Relaxed structures from a DFT study of Sn on S's site in HfS2 (P-3m1)

They can include metastable forms and reference structures, such as a clean host or a free molecule. Learned potentials proposed many of the starting structures, and made any amorphous part.

A periodic cell (Hf18S35Sn, atomic moments summing to 1.3 μB), relaxed in r2SCAN+rVV10 with forces of up to 0.13 eV/Å left:
54
Lattice="10.8913 0 0 5.4457 9.4321 0 0 0 11.7602" pbc="T T T"
Hf 5.447 3.119 0.026
Hf 3.644 6.265 0.022
Hf 7.268 6.273 0.023
Hf 10.9 6.28 0.014
S 3.633 2.055 1.428
S 7.283 2.057 1.424
S 9.093 5.248 1.439
S 12.72 5.222 1.426
S 7.253 8.392 1.401
S 10.905 8.373 1.425
S 14.571 8.402 1.379
S 5.456 5.223 1.456
Sn 10.905 2.033 2.021
S 1.758 1.105 4.443
S 5.434 1.085 4.41
S 3.604 4.21 4.445
S 7.281 4.214 4.447
S 5.445 7.383 4.449
S 9.067 7.357 4.405
S 12.707 7.354 4.412
S 9.123 1.109 4.464
S 10.883 4.195 4.465
Hf 3.627 0.02 5.826
Hf 7.258 0.026 5.814
Hf 10.886 6.316 5.841
Hf 10.89 0.018 5.945
Hf 5.444 3.188 5.858
Hf 9.073 3.19 5.947
Hf 12.697 3.185 5.934
Hf 7.263 6.317 5.858
Hf 14.528 6.312 5.866
S 3.643 2.105 7.288
S 7.235 2.104 7.293
S 5.449 5.27 7.295
S 9.073 5.301 7.322
S 12.698 5.296 7.309
S 7.283 8.402 7.31
S 10.882 8.419 7.268
S 14.488 8.402 7.303
S 10.888 2.123 7.359
S 1.875 1.04 10.265
S 5.455 1.043 10.319
S 9.065 1.053 10.297
S 3.663 4.172 10.321
S 7.259 4.168 10.323
S 10.902 4.167 10.344
S 5.467 7.242 10.275
S 9.085 7.301 10.318
S 12.726 7.299 10.319
Hf 5.472 9.365 11.55
Hf 1.848 3.131 11.707
Hf 9.04 3.172 11.729
Hf 9.087 9.388 11.737
Hf 12.716 9.397 11.719

A periodic cell (Hf18S35Sn, charge +2, atomic moments summing to 1.2 μB), relaxed in r2SCAN+rVV10:
54
Lattice="10.8913 0 0 5.4457 9.4321 0 0 0 11.7602" pbc="T T T"
Hf 10.908 6.32 0.001
Hf 5.522 3.155 0.075
Hf 3.683 6.347 0.082
Hf 7.298 6.309 0.088
S 3.586 2.138 1.411
S 7.333 2.085 1.44
S 9.125 5.214 1.421
S 12.721 5.177 1.405
S 7.267 8.435 1.422
S 10.924 8.402 1.429
S 14.552 8.452 1.44
S 5.476 5.254 1.496
Sn 10.624 1.94 2.344
S 1.755 1.077 4.431
S 5.426 1.058 4.388
S 9.135 1.086 4.391
S 10.881 4.133 4.424
S 3.592 4.173 4.437
S 7.275 4.176 4.438
S 9.052 7.326 4.383
S 12.699 7.324 4.385
S 5.435 7.362 4.441
Hf 5.431 3.158 5.848
Hf 3.625 6.276 5.844
Hf 7.245 6.282 5.832
Hf 10.876 6.285 5.795
Hf 9.065 9.426 5.798
Hf 12.64 9.4 5.819
Hf 9.058 3.183 5.963
Hf 12.707 3.153 5.95
Hf 5.467 9.406 5.966
S 10.872 8.375 7.244
S 3.638 2.062 7.288
S 7.247 2.055 7.269
S 10.872 2.091 7.35
S 5.436 5.242 7.285
S 9.079 5.279 7.302
S 12.675 5.271 7.29
S 7.291 8.37 7.303
S 14.472 8.398 7.268
S 1.812 1.087 10.339
S 5.465 1.093 10.337
S 9.112 1.066 10.302
S 7.216 4.238 10.308
S 10.926 4.165 10.341
S 3.762 4.264 10.27
S 5.463 7.271 10.306
S 9.083 7.339 10.333
S 12.758 7.326 10.339
Hf 2.044 3.273 11.549
Hf 9.007 3.212 11.602
Hf 5.473 9.333 11.601
Hf 12.709 9.431 11.709
Hf 9.11 9.43 11.758

A periodic cell (Hf18S35Sn, charge -2), relaxed in HSE06:
54
Lattice="10.8913 0 0 5.4457 9.4321 0 0 0 11.7602" pbc="T T T"
Hf 12.613 3.08 0.048
Hf 10.882 6.259 0.012
Hf 9.066 9.408 0.011
S 3.656 2.06 1.436
S 7.287 2.085 1.396
S 5.439 5.218 1.402
S 9.051 5.25 1.413
S 12.701 5.254 1.438
S 7.271 8.333 1.406
S 10.908 8.377 1.421
S 14.541 8.386 1.396
Sn 10.885 2.075 2
S 5.452 1.091 4.415
S 9.155 1.109 4.423
S 7.292 4.224 4.441
S 5.459 7.387 4.444
S 9.086 7.372 4.426
S 12.729 7.363 4.416
S 1.795 1.1 4.463
S 3.627 4.22 4.452
S 10.909 4.198 4.46
Hf 7.282 0.03 5.812
Hf 0.017 0.023 5.936
Hf 3.639 0.03 5.856
Hf 5.461 3.177 5.864
Hf 9.091 3.18 5.923
Hf 12.719 3.174 5.934
Hf 3.649 6.319 5.878
Hf 7.275 6.323 5.874
Hf 10.906 6.319 5.863
S 3.664 2.107 7.321
S 7.262 2.092 7.29
S 5.459 5.257 7.304
S 9.094 5.277 7.325
S 12.715 5.281 7.326
S 7.293 8.393 7.332
S 10.918 8.413 7.284
S 14.505 8.4 7.305
S 10.904 2.116 7.363
S 1.848 1.031 10.31
S 5.439 1.024 10.307
S 9.047 1.02 10.287
S 3.601 4.155 10.331
S 7.241 4.173 10.273
S 10.904 4.208 10.306
S 5.43 7.301 10.27
S 9.09 7.326 10.305
S 12.697 7.316 10.306
Hf 5.405 3.119 11.734
Hf 9.055 3.151 11.681
Hf 3.61 6.241 11.733
Hf 7.255 6.266 11.7
Hf 5.458 9.386 11.667
Hf 12.718 9.416 11.722

A periodic cell (Hf18S35Sn, charge -2), relaxed in DD-RSH-CAM:
54
Lattice="10.8913 0 0 5.4457 9.4321 0 0 0 11.7602" pbc="T T T"
Hf 12.621 3.084 0.04
Hf 10.882 6.258 0.013
Hf 9.066 9.406 0.011
S 3.655 2.058 1.44
S 7.29 2.085 1.399
S 5.438 5.217 1.409
S 9.053 5.248 1.419
S 12.7 5.251 1.443
S 7.271 8.335 1.408
S 10.908 8.377 1.425
S 14.543 8.388 1.396
Sn 10.891 2.076 2.016
S 5.452 1.093 4.408
S 9.161 1.113 4.422
S 7.293 4.223 4.441
S 5.46 7.388 4.444
S 9.083 7.371 4.419
S 12.731 7.362 4.41
S 1.788 1.102 4.46
S 3.626 4.219 4.451
S 10.908 4.194 4.458
Hf 3.64 0.031 5.85
Hf 7.282 0.031 5.805
Hf 0.017 0.023 5.942
Hf 5.46 3.177 5.864
Hf 9.091 3.181 5.931
Hf 12.719 3.175 5.94
Hf 3.649 6.318 5.878
Hf 7.276 6.323 5.874
Hf 10.906 6.32 5.859
S 3.665 2.105 7.325
S 7.258 2.089 7.292
S 5.459 5.256 7.307
S 9.096 5.283 7.331
S 12.713 5.285 7.33
S 7.299 8.395 7.335
S 10.917 8.415 7.284
S 14.5 8.4 7.307
S 10.905 2.118 7.372
S 1.851 1.032 10.305
S 5.439 1.025 10.303
S 9.045 1.02 10.283
S 3.607 4.157 10.321
S 7.237 4.174 10.268
S 10.906 4.209 10.303
S 5.431 7.296 10.265
S 9.089 7.324 10.303
S 12.698 7.314 10.304
Hf 5.402 3.118 11.737
Hf 9.047 3.154 11.673
Hf 3.608 6.237 11.735
Hf 7.255 6.263 11.703
Hf 5.457 9.378 11.656
Hf 12.716 9.415 11.722
